* 4H-silicon carbide (space group P63mc, hexagonal), under 2.5 GPa pressure: DFT-PBEsol (remark: without LO-TO splitting) highest zone-center phonon 915 cm-1 [experiment: SiC (3-layer polytype, F-43m) at ambient pressure: highest zone-centre phonon 795 cm⁻¹ (Raman)]